DFT results

Ba-Mg-In-Sn compound BaMgInSn2 in I-4m2 / LDA / ΔHf -0.51 eV per atom
Ti-Rh compound TiRh2 in Cmmm, (001) plane strained biaxially by -0.5% / PET-OMAD-S (machine-learned potential) / lowest zone-center optical phonon frequency (negative if imaginary) 106.7 cm-1
Sc-Co-Pt compound Sc3CoPt2 in P4/mmm / r²SCAN / density of states within about 0.2 eV of the Fermi energy 0.424 states/eV per atom / near-EF spin polarization 28.42 % / highest spin moment of any atom 1.477 μB
BaPtZn2Si in I4mm / PBEsol / stiffness matrix element C33 128.0 GPa / stiffness matrix element C44 40.01 GPa / polarization-averaged intraband plasma energy 4.518 eV / free-carrier plasma energy in the ab plane 4.272 eV / free-carrier plasma energy in the c direction 4.973 eV / ⟨ρλ⟩ (orientational average) 16.71 10⁻¹⁶ Ω m²
BaO2 (barium dioxide) in Immm / HISS / lowest zone-center optical phonon frequency (negative if imaginary) 138.5 cm-1
Co-Pd-Al compound CoPd2Al3 in P-3m1 / r²SCAN / theoretical density 7.340 g/cm^3 / mean nearest-neighbor separation 2.530 Å / a-axis length 4.214 Å / length of lattice vector c 5.189 Å / mean interatomic distance between palladium and its 8 nearest neighbouring atoms 2.593 Å / mean interatomic distance between cobalt and its 8 nearest neighbouring atoms 2.570 Å
Sc-Pd-Zn compound ScPd2Zn in P4/mmm / PBEsol / electrical resistivity at 300 K 16.6 μΩ cm
CdGa2Te2Se2 in C2 / r²SCAN / calculated minimum direct energy gap 1.541 eV
Cs3F2I in P-3m1 / PBEsol / lowest zone-center optical phonon frequency (negative if imaginary) 36.73 cm-1
Ba4Y3LuO10 in Cm, -1% biaxial strain in the (010) plane / r²SCAN / static relative permittivity 16.5
Li-Pd-Al compound Li2PdAl in F-43m / PET-OMAD-S (machine-learned potential) / volume per atom 13.7 Å³ per atom; vs measured: volume 13.72 Å³/atom (diffraction)
Ta3C2 in P-3m1 / HSE06 / calculated band-gap energy 0.00 eV
InAl2P2Sb in I-4m2 / PET-OMat-S (machine-learned potential) / lowest zone-center optical phonon frequency (negative if imaginary) 67.95 cm-1
Ga4AlAsSb4 in R3m / r²SCAN / lowest zone-center optical phonon frequency (negative if imaginary) 36.05 cm-1
hafnium indium carbide MAX phase / r2SCAN+SOC / calculated band-gap energy 0.00 eV; vs measured: band gap 0 eV (211 MAX phase, a metal, no gap)
InBi2O4Br in P4/mmm / HSE06 / lowest zone-center optical phonon frequency (negative if imaginary) 28.45 cm-1
Zr2Pt2S2Te5Se in Cm / HISS / calculated band-gap energy 0.00 eV
FeGa in Pm-3m / SCAN / volume per atom 12.6 Å³ per atom; vs measured: FeGa (R-3m): volume 13.33 Å³/atom (diffraction)
Mg-Lu-Pt-Al compound MgLuPt2Al2 in P-3m1, same cell size and shape as MgLaPt2Al2 / LDA / density of states within about 0.2 eV of the Fermi energy 0.491 states/eV per atom
GaAlO2 in R-3m, +2.4% uniaxial strain along [1-100] / AM05 / volume per atom 10.6 Å³ per atom
Ta-Co-Rh compound TaCoRh2 in P4/mmm / r²SCAN / ΔHf -0.43 eV per atom
barium arsenide BaAs2 in P2_1/m, same cell size and shape as CaAs2 / LDA / calculated band-gap energy 0.00 eV
Ni-Cu-Al compound Ni2CuAl in Fmmm / HISS / density of states within about 0.4 eV of the Fermi energy 0.216 states/eV per atom
Cs3TeO4F in P-43m, (111) plane strained biaxially by +3% / PBEsol / lowest zone-center optical phonon frequency (negative if imaginary) 36.86 cm-1 / mean electronic dielectric constant ε∞ 2.576 / direction-averaged n(0) 1.605 / ne − no 0.002